Task: estimate the HSE06 result for MgBeZn2O4(100) (I-42m, tetragonal) (4.4 Å film).
Answer: conduction band minimum below the vacuum level 4.83 eV

Task: estimate the r2SCAN result for La8Bi2SbAs3Te2 (P-1).
Answer: enthalpy of formation -1.67 eV/atom

Q: What does r²SCAN+SOC give for MgNb2S4(100) (Pnnm, orthorhombic) (11.5 Å film) (remark: doubtful: it includes the strain energy of another functional's geometry)?
A: The specific surface energy is 1.59 J m⁻².

Q: What does r2SCAN give for neutral interstitial Sn in CaLaInSn (F-43m, cubic) (32-atom cell)?
A: The maximum displacement of a host atom from its unrelaxed position is 1.310 Å.

Q: What does PET-OMAD-S (machine-learned potential) give for In2Ga2PSb3 (R-3m, rhombohedral)?
A: The bulk modulus is 58 GPa.

Q: What does PBEsol give for Ag replacing Cu in BaYCuNiO5 (P4mm, tetragonal) (1 in 4) (remark: doubtful)?
A: The energy of substitution is 1.72 eV.

Q: What does SOGGA give for RuRhZnSn(110) (F-43m, cubic) (4.4 Å film)?
A: The DOS near EF (about ±0.2 eV) is 1.543 states/eV per atom.

Q: What does HISS give for a neutral Al-on-Si antisite in CoAlSi (F-43m, cubic) (24-atom cell)?
A: The DOS near EF (about ±0.4 eV) is 0.438 states/eV per atom.

Q: What does r2SCAN give for As replacing C in RbC2O2 (P-1, triclinic) (1 in 12) (remark: doubtful: two programs disagree under PBEsol)?
A: The cell length b is 7.034 Å, the unit-cell edge length c is 6.680 Å and the relative variation of the volume per atom is 5.718 %.

Task: estimate the HSE06 result for Ti3C2Si (P63/mmc).
Answer: DOS near EF (about ±0.4 eV) 0.250 states/eV per atom

Experiment gives undoped Mg2PN3 (Cmc21) a band gap of 5.0 eV (powder, diffuse reflectance).
Task: estimate the HSE06 result for Sn substituting for P in Mg2PN3 (Cmc21) (1 in 12) (remark: doubtful: the cell isn't fully relaxed).
Answer: computed widest band gap in the vicinity of the Fermi level 4.681 eV and computed E_LUMO − E_HOMO 0.000 eV

Q: What does PBEsol give for ordered Hf1.5Zr0.5Co (Pmc2_1, orthorhombic)?
A: The bulk modulus is 140 GPa.

Task: estimate the r2SCAN result for Cd replacing Rh in A15 Nb3Rh (25% Cd).
Answer: DOS near EF (about ±0.4 eV) 0.924 states/eV per atom

Q: What does r2SCAN give for Ge6Sn3SiC6 (Pm)?
A: The mean Si–neighbor distance (3 nearest neighbors) is 1.955 Å and the mean Sn–neighbor distance (3 nearest neighbors) is 2.213 Å.

Task: estimate the PBEsol result for Cu2CoGeO5 (C2/m, monoclinic).
Answer: magnetization M 0.32 μ_B/atom

Q: What does HSE06 give for the (010) surface of Fe5Ga (C2/m) (8.0 Å film)?
A: The magnetization M is 2.39 μ_B/atom.

Task: estimate the PET-OMat-S (machine-learned potential) result for Nb4AuAlC2 (P-6m2, hexagonal).
Answer: cell volume per atom 15.1 Å^3/atom

Q: What does SOGGA give for InGaPSb(100) (Pmm2, orthorhombic) (6.3 Å film) (remark: doubtful: it includes the strain energy of another functional's geometry)?
A: The specific surface energy is 0.56 J m⁻².

Task: estimate the PBEsol result for Se replacing Sb in B5As3Sb2 (C2, monoclinic) (1 in 6).
Answer: computed widest band gap in the vicinity of the Fermi level 0.839 eV and computed E_LUMO − E_HOMO 0.000 eV

Q: What does rev-vdW-DF2 give for Nb4Rh(0001) (R-3m, rhombohedral) (13.8 Å film) (remark: doubtful: it includes the strain energy of another functional's geometry)?
A: The specific surface energy is 3.29 J m⁻².

Q: What does SOGGA give for PbCd2HgSe4 (I-42m, tetragonal)?
A: The cell volume per atom is 30.5 Å^3/atom.

Experimentally, AlSb (F-43m) has a Poisson's ratio of 0.26 (polycrystal, 298 K), a longitudinal speed of sound of 4.85 km/s (298 K) and a transverse speed of sound of 2.84 km/s. Experimentally, AlSb (zincblende, F-43m) has a Debye temperature of 292 K (300 K).
Q: What does PET-OMAD-S+D3(BJ) (machine-learned potential) give for wurtzite AlSb?
A: The c44 is 23.56 GPa, the Poisson's ratio (Voigt–Reuss–Hill average) is 0.284, the polycrystalline longitudinal elastic wave velocity vl is 4.561 km/s, the transverse acoustic velocity vT in polycrystalline form is 2.505 km/s and the Debye temperature ΘD from the average sound velocity is 273.2 K.

Task: estimate the r²SCANh result for BeGaAlSe4 (I-4, tetragonal).
Answer: computed widest band gap in the vicinity of the Fermi level 2.901 eV and computed E_LUMO − E_HOMO 2.901 eV

Q: What does r²SCAN+D3(BJ) give for vanadium replacing Zr in Zr2Ag3 (I4/mmm, tetragonal) (1 in 10)?
A: The DOS near EF (about ±0.4 eV) is 0.492 states/eV per atom, the spin polarisation near the Fermi level is 11.26 %, the net magnetic moment of the simulation cell (spin only) is 1.501 μ_B and the largest single-site spin moment (m_max) is 2.354 μ_B.

Task: estimate the HISS result for Hf4AlC2Se(11-20) (P-6m2, hexagonal) (6.6 Å film) (remark: doubtful: it includes the strain energy of another functional's geometry).
Answer: specific surface energy 2.38 J m⁻²

Q: What does PBEsol give for Fe2Ni7(0001) (P-31m, trigonal) (12.0 Å film)?
A: The magnetization M is 1.10 μ_B/atom.

Q: What does vdW-DF-cx give for LiCo2O4 (Fd-3m)?
A: The DOS near EF (about ±0.4 eV) is 0.946 states/eV per atom and the largest single-site spin moment (m_max) is 0.001 μ_B.

Task: estimate the rMS-RPBEl result for neutral interstitial C in TaTi3C4 (Cmmm, orthorhombic) (32-atom cell).
Answer: DOS near EF (about ±0.4 eV) 0.238 states/eV per atom

Task: estimate the r²SCAN+D3(BJ)-ATM+SOC result for HfNbPd(100) (P4/nmm, tetragonal) (5.1 Å film).
Answer: DOS near EF (about ±0.2 eV) 1.013 states/eV per atom

Q: What does PBEsol give for a film with its surfaces parallel to the (001) planes of Ca2CdO3 (about 10 Å thick ({110} on the underlying cubic axes), with Mg for the outermost Ca)?
A: The mean nearest-neighbor separation is 2.169 Å, the out-of-plane distance between the outermost atoms is 8.007 Å and the shortest interatomic distance between a substituted site and the remainder of the film is 2.018 Å.

Task: estimate the MACE-MPA-0 (machine-learned potential) result for Y4PtCu3 (Pmm2, orthorhombic).
Answer: enthalpy of formation -0.53 eV/atom

Q: What does HSE06 give for a neutral C interstitial in Ni7B3 (P63mc) (40-atom cell)?
A: The DOS near EF (about ±0.4 eV) is 0.325 states/eV per atom.